CsBiS2 (R-3m)
functional: HSE06
computed lowest direct bandgap: 2.37 eV
experimental value: CsBiS2 (β, CsSbS2 type, P21/c): band gap 1.43 eV

KHgClF2 (Pm)
functional: r2SCAN
shear modulus G: 10 GPa
Young's modulus: 26 GPa

Ba2SrY4O9 (R3)
functional: derived from the RPA on formation and cohesion (on PBEsol's orbitals)
ΔE_f per O atom (RPA): -6.20 eV

SrPd (Pnma)
functional: r2SCAN
magnetic moment per atom: 0.00 Bohr magnetons per atom

MgCl2 (P-62m)
functional: vdW-DF-cx
formation energy per atom: -1.78 eV atom⁻¹
experimental value: MgCl2 (R-3m): formation enthalpy -640 kJ/mol (298 K, thermochemical tables)

KBC2N4 (I-42d)
functional: r2SCAN
formation energy per atom: -0.41 eV atom⁻¹

LiLaCdAs2 (P-3m1)
functional: r2SCAN
formation energy per atom: -1.08 eV atom⁻¹

SiO2 (Pm)
functional: PBE
formation energy per atom: -2.74 eV atom⁻¹
experimental value: SiO2 (P3221): formation enthalpy -910.6 kJ/mol, or -3.146 eV/atom (298.15 K, CODATA key value)

CrTiF5 (C2/c)
functional: r2SCAN+U+rVV10
formation energy per atom: -3.21 eV atom⁻¹

RbKMn2P2 (P4mm)
functional: r2SCAN
magnetic moment per atom: 0.00 Bohr magnetons per atom

Ta2ReRu (Fm-3m)
functional: PBE
shear modulus G: 113.8 GPa
Young's modulus: 299 GPa

LiGeI3 (P3m1)
functional: r2SCAN+D4
volumetric mass density: 4.38 g/cc
E_hull (compound itself excluded from the hull): 47 meV per atom

Rb2RuBr6 (I4/mmm)
functional: r2SCAN
volumetric mass density: 4.30 g/cc
E_hull (compound itself excluded from the hull): -56 meV per atom
cohesive energy of the solid: 2.93 eV atom⁻¹

La2MnVO6 (R-3)
functional: r2SCAN+rVV10
maximum local moment m_max: 3.86 μB
magnetic polarization J: 0.58 T
absolute spin polarisation at the Fermi level: 100 %
min(E_non-FM) − E_FM: 10 meV per magnetic atom

TiVI6 (P-31m)
functional: r2SCAN+rVV10
volumetric mass density: 5.03 g/cc
E_hull (compound itself excluded from the hull): -10 meV per atom
cohesive energy of the solid: 3.18 eV atom⁻¹

RbNiFeCl6 (P312)
functional: r2SCAN
maximum local moment m_max: 3.99 μB
magnetic polarization J: 0.33 T
min(E_non-FM) − E_FM: 0.0 meV per magnetic atom